1. Mg$_3$Hg$_4$Se$_7$ (R3m, no. 160): HSE calculated direct band gap 0.514 eV, direction-averaged hole mass m$_h$ (harmonic mean) 0.173 m_e
2. TaW$_2$S$_4$Se$_2$ (Cm, no. 8), shear strain of +2.25% between the [100] and [010] directions: DFT-LDA average DOS within approximately ±0.2 eV of the Fermi level 0.351 states/eV per atom
3. ZrP$_{12}$ (Fm$\bar{3}$m, no. 225): GGA-PBEsol ΔH$_f$ 0.66 eV/atom
4. Nb7Co6 (R-3m), +2% uniaxial strain along [1-100]: r²SCAN average DOS within approximately ±0.4 eV of the Fermi level 1.010 states/eV per atom, energy difference ΔE with respect to the unstrained lattice 4.899 meV atom⁻¹, applied uniaxial stress (σ > 0 for tension) 5.895 GPa
5. fct PtFe: GAM (remark: not the ground state) average DOS within approximately ±0.4 eV of the Fermi level 1.304 states/eV per atom, maximum local spin moment 3.273 μB, magnetocrystalline anisotropy per atom (positive favours an easy axis over an easy plane) -1.581 meV atom⁻¹, magnetocrystalline anisotropy energy density (positive for an easy axis) -17.62 MJ/m³, m$_L$ (most magnetic element) 0.098 μB; vs measured: ordered moment 2.8 μB (for Fe, by neutron diffraction, on a bulk sample); PtFe (L1_0, P4/mmm): magnetic anisotropy constant 6.6 MJ/m³ (uniaxial Ku)
6. RuAg$_6$Pd$_2$ (Immm, no. 71): GAM (remark: doubtful) net spin moment 0.26 μB per atom
7. RbMg$_4$Sb$_3$ (P4/mmm, no. 123): PET-OMAD-S+D3(BJ) (machine-learned potential) ΔH$_f$ -0.47 eV/atom
8. MgBi2O6 (P42/mnm), +2% biaxial strain in the (001) plane: HSE calculated band gap E$_g$ 0.98 eV; vs measured: unstrained MgBi2O6 (trirutile, P42/mnm): band gap 1.66 eV (powder, UV-Vis diffuse reflectance)
9. BiF3 (Cmcm): GW (G0W0 from r2SCAN) calculated band gap E$_g$ 7.19 eV
10. MnCoIn (I4mm, no. 107): DFT-LDA ΔH$_f$ 0.20 eV/atom
11. Pt$_8$Zr (I4/mmm, no. 139): GGA-PBEsol volume 15.4 Å³ per atom
12. Sr$_4$ZnCdGe$_4$O$_2$S$_{12}$ (P$\bar{4}$, no. 81): r2SCAN+rVV10 volume 23.3 Å³ per atom
13. Zn$_3$CuS$_4$ (P$\bar{4}$3m, no. 215): GGA-PBEsol VRH shear modulus G 25.97 GPa, Hill-averaged Young's modulus 70.41 GPa, second-order elastic constant C$_{11}$ 100.8 GPa, second-order elastic constant C$_{12}$ 71.47 GPa, second-order elastic constant C$_{44}$ 38.08 GPa, Poisson's ratio (Voigt–Reuss–Hill average) 0.356
14. SnSi$_6$CGe$_6$ (Cm, no. 8): PET-OMAD-S (machine-learned potential) ΔH$_f$ 0.13 eV/atom
15. PtNi$_7$ (P$\bar{6}$m2, no. 187): PET-OMat-S (machine-learned potential) VRH shear modulus G 73.80 GPa, Hill-averaged Young's modulus 197.6 GPa, second-order elastic constant C$_{11}$ 327.7 GPa, second-order elastic constant C$_{12}$ 154.7 GPa, second-order elastic constant C$_{13}$ 130.9 GPa, second-order elastic constant C$_{33}$ 348.5 GPa
16. Cs2K2CdAsP (R3m): PET-OMAD-S (machine-learned potential) volume 40.5 Å³ per atom
17. C$_5$H$_{13}$Cl$_3$N$_2$Zn (P2$_1$, no. 4): HSE06+D3 calculated direct band gap 6.698 eV
18. AsS (F$\bar{4}$3m, no. 216): r²SCAN (remark: doubtful: it includes the strain energy of another functional's geometry) E − E(C2/c) 767.8 meV atom⁻¹
19. Li2CaAg2As2 (R-3m), +1.5% uniaxial strain along [0001]: PET-MAD-S 1.6 (machine-learned potential) energy difference ΔE with respect to the unstrained lattice 0.995 meV atom⁻¹, applied uniaxial stress (σ > 0 for tension) 1.150 GPa
20. Ag$_2$InF$_5$ (Cmcm, no. 63), -0.5% (010) biaxial strain: SevenNet-0+D3(BJ) (machine-learned potential) volume 17.9 Å³ per atom
21. Mn$_3$Pt (Pm$\bar{3}$n, no. 223): SCAN (remark: not the ground state) net spin moment 2.99 μB per atom
22. Ag$_2$CuNTe$_4$ (P$\bar{4}$2$_1$m, no. 113): HSE calculated band gap E$_g$ 0.00 eV
23. Cu$_2$GeTe$_3$ (Cm, no. 8), chemically ordered, Cm: GGA-PBEsol volume 26.5 Å³ per atom
24. C26H12Se8 (P-1): rVV10 direction-averaged hole mass m$_h$ (harmonic mean) 1.943 m_e